Task: estimate the EAM (force field) result for Co2NiAl4 (space group R3m).
Answer: atomic volume 13.0 Å³ per atom

Task: estimate the MS2 result for BeCdSn2P4 (space group I-4).
Answer: atomic volume 22.4 Å³ per atom

Task: estimate the PET-OMat-S (machine-learned potential) result for MnFe2PtPd2 (space group P-1).
Answer: atomic volume 14.3 Å³ per atom

Task: estimate the PBEsol result for PtSnSe (space group Pca21).
Answer: atomic volume 20.5 Å³ per atom

Task: estimate the PBEsol result for Zn2ZrSn3O10 (space group Cm).
Answer: atomic volume 13.2 Å³ per atom

Q: What does HISS give for MgCd3Ga5 (space group Fmm2)?
A: The atomic volume is 19.8 Å³ per atom.

Task: estimate the PBEsol result for Sn2Ge2Si3C (space group Pm).
Answer: atomic volume 21.5 Å³ per atom

Task: estimate the GFN1-xTB (tight binding) result for Al3BP4 (space group Cm).
Answer: atomic volume 19.0 Å³ per atom

Task: estimate the PBEsol result for ZrTa2MoGe2 (space group Fmm2).
Answer: atomic volume 16.8 Å³ per atom

Task: estimate the PBEsol result for La4BiP2Te (space group P2/m).
Answer: atomic volume 30.0 Å³ per atom

Measurements on Mg2GeO4 (Fd-3m) find a volume of 10.01 Å³/atom (diffraction).
Task: estimate the HSE06 result for magnesium orthogermanate (Mg2GeO4) (space group Pbam).
Answer: atomic volume 9.7 Å³ per atom

Q: What does r2SCAN+D3(BJ) give for Au4As4SeS3 (space group P1)?
A: The atomic volume is 22.2 Å³ per atom.

In the lab, La2Si2O7 (P-1) shows a volume of 13.17 Å³/atom (diffraction).
Q: What does r2SCAN give for lanthanum disilicate (La2Si2O7) (space group C2/m)?
A: The atomic volume is 14.7 Å³ per atom.

Task: estimate the PBEsol result for Au3Ge2 (space group P-1).
Answer: atomic volume 18.4 Å³ per atom

Q: What does r2SCAN give for NbV3Rh4In2 (space group Amm2)?
A: The atomic volume is 15.3 Å³ per atom.

In the lab, GeS (Pnma) shows a volume of 20.54 Å³/atom (diffraction).
Q: What does LDA give for germanium monosulfide (GeS) (space group P3m1)?
A: The atomic volume is 21.2 Å³ per atom.

Q: What does r2SCAN give for Ti2Ta2Ru3Cu (space group R3m)?
A: The atomic volume is 15.0 Å³ per atom.

Q: What does HSE06 give for Sc4Li2Al3Ga (space group Amm2)?
A: The atomic volume is 20.0 Å³ per atom.

Q: What does r2SCAN+rVV10 give for HfZr3Ir4Ni4 (space group Cm)?
A: The atomic volume is 15.6 Å³ per atom.

Q: What does BEEF-vdW give for Ba2Mg5Ag5 (space group Pmmm)?
A: The atomic volume is 25.9 Å³ per atom.

Q: What does MACE-MPA-0 (machine-learned potential) give for BaIrSbO6 (space group P312)?
A: The atomic volume is 16.2 Å³ per atom.

Q: What does r2SCAN give for Mg4Zn3NiO8 (space group P3m1)?
A: The atomic volume is 11.8 Å³ per atom.

Q: What does PBEsol give for NbPd5Si (space group Cmmm)?
A: The atomic volume is 15.0 Å³ per atom.

Q: What does MACE-MPA-0 (machine-learned potential) give for Ru4Ni (space group Immm)?
A: The atomic volume is 13.5 Å³ per atom.

Q: What does BEEF-vdW give for Ag5ZnP (space group P4/mmm)?
A: The atomic volume is 18.6 Å³ per atom.

Q: What does MACE-MPA-0 (machine-learned potential) give for BaPt2Zn2 (space group I4/mmm)?
A: The atomic volume is 21.5 Å³ per atom.

Q: What does PBEsol give for Ag6Cu3AlIn2 (space group C2/m)?
A: The atomic volume is 15.9 Å³ per atom.

Task: estimate the r2SCAN result for Pt2AuPd5 (space group I4/mmm).
Answer: atomic volume 15.3 Å³ per atom

Q: What does EAM (force field) give for Ta2Al (space group I4/mcm)?
A: The atomic volume is 17.9 Å³ per atom.

Q: What does HSE06 give for Ta6PdRhPt4 (space group I4/mmm)?
A: The atomic volume is 15.9 Å³ per atom.

Task: estimate the PBEsol result for Nb2MoCo (space group P4/mmm).
Answer: atomic volume 15.1 Å³ per atom

When NiFe (P4/mmm) is measured, the volume is 11.49 Å³/atom (diffraction).
Task: estimate the EAM (force field) result for L10 NiFe (space group P4/mmm).
Answer: atomic volume 11.3 Å³ per atom